First-principles data

Task: estimate the PET-OMAD-S (machine-learned potential) result for Hg2SSe (P63mc).
Answer: E_form -0.19 eV per atom

Q: What does r2SCAN+rVV10 give for ordered GeSe0.5Te0.5 (#160)?
A: The E_form is -0.07 eV per atom.

Q: What does r2SCAN meta-GGA give for ordered In0.2Al0.4Ga0.4As (#44)?
A: The E_form is -0.51 eV per atom.

Q: What does r2SCAN meta-GGA give for Pd6SbZr (#123)?
A: The E_form is -0.60 eV per atom.

Q: What does r2SCAN meta-GGA give for ordered Zr0.5Ti0.5N (#51)?
A: The E_form is -1.79 eV per atom.

Q: What does r2SCAN meta-GGA give for La3Ni4Y (#8)?
A: The E_form is -0.29 eV per atom.

Q: What does SevenNet-0 (machine-learned potential) give for ordered Ta0.5Nb0.5W5 (#2)?
A: The E_form is -0.12 eV per atom.

Q: What does HSE06 hybrid DFT give for Sr2PbO4 (P21/m) (remark: doubtful: it includes the strain energy of another functional's geometry)?
A: The E_form is -1.87 eV per atom.
Experimentally, Sr2PbO4 (Pbam) has a formation enthalpy of -1565 kJ/mol (powder, 298.15 K, isoperibol solution calorimetry in 6M HCl).

Task: estimate the PBEsol+D3(BJ) result for FNPbSnSr6 (#216).
Answer: E_form -1.45 eV per atom

Q: What does optB88-vdW give for AlCdCl4 (#2) (remark: doubtful: it includes the strain energy of another functional's geometry)?
A: The E_form is -1.54 eV per atom.

Q: What does r2SCAN meta-GGA give for Ge2Hf2NiPt (#160)?
A: The E_form is -0.91 eV per atom.

Q: What does HSE06 hybrid DFT give for ordered Ga0.6In0.4As0.8Sb0.2 (#8)?
A: The E_form is -0.36 eV per atom.

Q: What does HSE06 hybrid DFT give for AsBiO6Sr (#149) (remark: doubtful: it includes the strain energy of another functional's geometry)?
A: The E_form is -1.54 eV per atom.

Q: What does r2SCAN+rVV10 give for MgSnTe2 (#166)?
A: The E_form is -0.61 eV per atom.

Q: What does SevenNet-l3i5 (machine-learned potential) give for HfPtZn (#63)?
A: The E_form is -0.86 eV per atom.

Task: estimate the DFT (PBEsol) result for At3CaCs (#194).
Answer: E_form -1.56 eV per atom